At the PET-OMat-S (machine-learned potential) level, In3Se (R-3m) shows a volume of 28.4 A^3/atom.
At the PBEsol level, YPt2Pd3 (R-3m) shows a volume of 16.0 A^3/atom.
According to HSE06, Cs2LiFeCl6 (Fm-3m) (remark: not the ground state) has a volume of 26.6 A^3/atom.
At the r²SCAN level, Cu3AgSi2S2Se4 (P1) shows a volume of 20.4 A^3/atom.
When Rb2TiCl6 (Fm-3m) is measured, the volume is 27.13 Å³/atom (diffraction). At the vdW-DF level, vacancy-ordered double perovskite rubidium hexachlorotitanate(IV) shows a volume of 30.1 A^3/atom.
According to PET-OMAD-S (machine-learned potential), ordered PbTe0.25Se0.75 (C2/m) has a volume of 30.1 A^3/atom.
According to PET-OMat-S (machine-learned potential), IrPt2B2 (C2/m) has a volume of 12.4 A^3/atom.
According to PBEsol, MgCd2Zn2Se5 (R3m) has a volume of 25.3 A^3/atom.
At the PBEsol level, NiPdCu4Si2 (Cmmm) shows a volume of 11.8 A^3/atom.
According to LDA, Zn2Si2P3Sb (C2) has a volume of 20.1 A^3/atom.
According to LDA, AgZnAsO4 (I-4) (remark: doubtful: it relaxed to a cell whose proportions differ from the given one's by over 8%) has a volume of 13.3 A^3/atom.
At the PBEsol level, Cs2ZnF5 (P4/mmm) shows a volume of 20.9 A^3/atom.
At the PBEsol level, VNbO4 (C2/m) shows a volume of 12.4 A^3/atom.
At the PET-OMat-S (machine-learned potential) level, TiPtCu2 (P2_1/m) shows a volume of 13.9 A^3/atom.
At the r²SCAN level, YSO (Cmce) shows a volume of 16.6 A^3/atom.
According to PBEsol, L21 TaNi2Al has a volume of 13.0 A^3/atom.